At the PBEsol level, fcc La (Fm-3m) shows an elastic constant C44 of 22.51 GPa. Experimentally, La (Fm-3m) has a C44 of 18 GPa (fcc, single crystal, 298 K, metastable fcc phase).
According to SevenNet-0 (machine-learned potential), Ba3TaZr2O9 (P4/mmm) has an elastic constant C44 of 69.60 GPa.
At the PET-OMAD-S (machine-learned potential) level, TiMoN2 (R-3m) shows an elastic constant C44 of 182.5 GPa, a polycrystalline Poisson's ratio ν (Hill average) of 0.324, an isotropic aggregate VP of 7.789 km s⁻¹, a S-wave velocity of the polycrystalline material of 3.971 km s⁻¹ and a θD from elastic constants of 624.2 K.
At the SevenNet-l3i5 (machine-learned potential) level, CuZnO2 (P3m1) shows an elastic constant C44 of 4.16 GPa and a polycrystalline Poisson's ratio ν (Hill average) of 0.458.
According to rigid-ion Morse (force field), BaCaSn2O6 (P4/mmm) has an elastic constant C44 of 82.64 GPa, a polycrystalline Poisson's ratio ν (Hill average) of 0.259, an isotropic aggregate VP of 6.615 km s⁻¹, a S-wave velocity of the polycrystalline material of 3.773 km s⁻¹ and a θD from elastic constants of 524.6 K.
According to PBEsol, spinel NiIn2S4 has an elastic constant C44 of 32.35 GPa, a maximum site-projected spin moment of 0.724 μ_B, a polycrystalline Poisson's ratio ν (Hill average) of 0.330, an isotropic aggregate VP of 4.551 km s⁻¹, a S-wave velocity of the polycrystalline material of 2.291 km s⁻¹ and a θD from elastic constants of 282.2 K.
According to MACE-MPA-0 (machine-learned potential), TiSiC2 (P3m1) has an elastic constant C44 of 52.78 GPa.
At the PET-OMat-S (machine-learned potential) level, tetragonal PdO (P42/mmc) shows an elastic constant C44 of 33.97 GPa, a polycrystalline Poisson's ratio ν (Hill average) of 0.383, an isotropic aggregate VP of 5.163 km s⁻¹, a S-wave velocity of the polycrystalline material of 2.245 km s⁻¹ and a θD from elastic constants of 322.3 K.
According to MACE-MPA-0 (machine-learned potential), Cu3ZnS4 (P3m1) has an elastic constant C44 of 18.05 GPa, a polycrystalline Poisson's ratio ν (Hill average) of 0.359, an isotropic aggregate VP of 4.902 km s⁻¹, a S-wave velocity of the polycrystalline material of 2.298 km s⁻¹ and a θD from elastic constants of 290.8 K.
At the PET-MAD-S 1.6 (machine-learned potential) level, CdZn4S3Se2 (R3m) shows an elastic constant C44 of 22.63 GPa, a polycrystalline Poisson's ratio ν (Hill average) of 0.317, an isotropic aggregate VP of 4.628 km s⁻¹, a S-wave velocity of the polycrystalline material of 2.396 km s⁻¹ and a θD from elastic constants of 285.3 K.
According to r2SCAN+rVV10, AuCu3-type ScGa3 has an elastic constant C44 of 42.02 GPa, a polycrystalline Poisson's ratio ν (Hill average) of 0.274, an isotropic aggregate VP of 4.827 km s⁻¹, a S-wave velocity of the polycrystalline material of 2.692 km s⁻¹ and a θD from elastic constants of 349.1 K.
According to PET-OMAD-S (machine-learned potential), LiMoS2 (R-3m) has an elastic constant C44 of 39.99 GPa, a polycrystalline Poisson's ratio ν (Hill average) of 0.282, an isotropic aggregate VP of 5.393 km s⁻¹, a S-wave velocity of the polycrystalline material of 2.972 km s⁻¹ and a θD from elastic constants of 401.8 K.
According to MACE-MPA-0 (machine-learned potential), ZrTaN2 (P-6m2) has an elastic constant C44 of 131.6 GPa, a polycrystalline Poisson's ratio ν (Hill average) of 0.281, an isotropic aggregate VP of 6.713 km s⁻¹, a S-wave velocity of the polycrystalline material of 3.705 km s⁻¹ and a θD from elastic constants of 546.8 K.
At the PET-OMat-S (machine-learned potential) level, FeIn2TiO6 (P-6m2) shows an elastic constant C44 of 69.86 GPa.
At the LAK level, Au shows an elastic constant C44 of 15.94 GPa, a polycrystalline Poisson's ratio ν (Hill average) of 0.444, an isotropic aggregate VP of 2.611 km s⁻¹, a S-wave velocity of the polycrystalline material of 0.831 km s⁻¹ and a θD from elastic constants of 105.1 K. When it is measured, the C44 is 42 GPa (fcc, 298 K), the Poisson's ratio is 0.42 (fcc, as drawn), the longitudinal speed of sound is 3.24 km/s (approximate), the transverse speed of sound is 1190 m/s (fcc) and the Debye temperature is 170 K (3-layer polytype, calorimetric, Debye curve fitted where Cm = half of 3R).
According to PET-OMat-S (machine-learned potential), MgCd2ZnSe4 (I-4) has an elastic constant C44 of 25.38 GPa, a polycrystalline Poisson's ratio ν (Hill average) of 0.325, an isotropic aggregate VP of 3.869 km s⁻¹, a S-wave velocity of the polycrystalline material of 1.968 km s⁻¹ and a θD from elastic constants of 217.7 K.
At the optB88-vdW level, PbSnSSe (R3m) shows an elastic constant C44 of 16.69 GPa, a polycrystalline Poisson's ratio ν (Hill average) of 0.286, an isotropic aggregate VP of 3.095 km s⁻¹, a S-wave velocity of the polycrystalline material of 1.695 km s⁻¹ and a θD from elastic constants of 183.8 K.
At the MACE-MPA-0 (machine-learned potential) level, CdMnO2 (R-3m) (remark: not the ground state) shows an elastic constant C44 of 42.10 GPa, a polycrystalline Poisson's ratio ν (Hill average) of 0.347, an isotropic aggregate VP of 5.714 km s⁻¹, a S-wave velocity of the polycrystalline material of 2.767 km s⁻¹ and a θD from elastic constants of 397.5 K.
At the PET-OMat-S (machine-learned potential) level, Fe2PtPd (I4/mmm) shows an elastic constant C44 of 169.9 GPa, a polycrystalline Poisson's ratio ν (Hill average) of -0.095, an isotropic aggregate VP of 4.205 km s⁻¹, a S-wave velocity of the polycrystalline material of 3.100 km s⁻¹ and a θD from elastic constants of 422.2 K.
According to GFN1-xTB (tight binding), SnGe3Si8 (P3m1) has an elastic constant C44 of 26.60 GPa, a polycrystalline Poisson's ratio ν (Hill average) of 0.306, an empirical Vickers hardness estimate of 5.212 GPa, an isotropic aggregate VP of 6.076 km s⁻¹, a S-wave velocity of the polycrystalline material of 3.213 km s⁻¹ and a θD from elastic constants of 374.8 K.
At the PET-OMat-S (machine-learned potential) level, chalcopyrite LiInSe2 shows an elastic constant C44 of 19.70 GPa, a polycrystalline Poisson's ratio ν (Hill average) of 0.310, an isotropic aggregate VP of 3.371 km s⁻¹, a S-wave velocity of the polycrystalline material of 1.768 km s⁻¹ and a θD from elastic constants of 196.1 K. Experiment gives LiInSe2 (Pna21) a Debye temperature of 265 K (calorimetric, adiabatic microcalorimetry from 2 K).
According to SevenNet-l3i5 (machine-learned potential), GaNbC2 (P63mc) has an elastic constant C44 of 62.06 GPa.
According to PET-OMat-S (machine-learned potential), WCo4Ni3 (P-4m2) has an elastic constant C44 of 142.3 GPa, a polycrystalline Poisson's ratio ν (Hill average) of 0.290, an isotropic aggregate VP of 5.601 km s⁻¹, a S-wave velocity of the polycrystalline material of 3.044 km s⁻¹ and a θD from elastic constants of 449.8 K.
At the PBEsol level, GaAlSe3 (R-3) shows an elastic constant C44 of 19.27 GPa and a near-Fermi-level density of states (DOS, window half-width ≈ 0.2 eV) of 0.010 states/eV per atom.
According to PBEsol, Ga5InN6 (P4/mmm) has an elastic constant C44 of 176.0 GPa, a polycrystalline Poisson's ratio ν (Hill average) of 0.240, an isotropic aggregate VP of 7.170 km s⁻¹, a S-wave velocity of the polycrystalline material of 4.196 km s⁻¹ and a θD from elastic constants of 642.1 K.
At the MACE-MPA-0 (machine-learned potential) level, InGa2AlO6 (R3) shows an elastic constant C44 of 72.33 GPa, a polycrystalline Poisson's ratio ν (Hill average) of 0.307, an isotropic aggregate VP of 7.014 km s⁻¹, a S-wave velocity of the polycrystalline material of 3.704 km s⁻¹ and a θD from elastic constants of 564.8 K.
At the PET-OMAD-S (machine-learned potential) level, ordered AlAs0.25Sb0.75 (I-42m) shows an elastic constant C44 of 39.52 GPa, a polycrystalline Poisson's ratio ν (Hill average) of 0.263, an empirical Vickers hardness estimate of 4.628 GPa, an isotropic aggregate VP of 4.795 km s⁻¹, a S-wave velocity of the polycrystalline material of 2.718 km s⁻¹ and a θD from elastic constants of 298.4 K.
At the PET-OMAD-S (machine-learned potential) level, CdZn2Te3 (P3m1) shows an elastic constant C44 of 17.05 GPa, a polycrystalline Poisson's ratio ν (Hill average) of 0.311, an isotropic aggregate VP of 3.509 km s⁻¹, a S-wave velocity of the polycrystalline material of 1.839 km s⁻¹ and a θD from elastic constants of 197.0 K.
At the PBE level, NbCu (P-6m2) shows an elastic constant C44 of 52.49 GPa.
At the PET-MAD-S 1.6 (machine-learned potential) level, Ga2AlAs2P (I-4m2) shows an elastic constant C44 of 54.59 GPa, a polycrystalline Poisson's ratio ν (Hill average) of 0.245, an empirical Vickers hardness estimate of 6.414 GPa, an isotropic aggregate VP of 5.365 km s⁻¹, a S-wave velocity of the polycrystalline material of 3.116 km s⁻¹ and a θD from elastic constants of 367.5 K.
According to PBE, HgZn3S2Se2 (P3m1) has an elastic constant C44 of 20.23 GPa.
At the PET-OMat-S (machine-learned potential) level, ordered InP0.25Sb0.75 (P3m1) shows an elastic constant C44 of 15.96 GPa.